DFT results

Within r2SCAN+rVV10, antimony selenide (space group C2/m, #12) is found to have a cell volume per atom of 28 Å³/atom. As measured, Sb2Se3 (Pnma) has a volume of 26.92 Å³/atom (diffraction).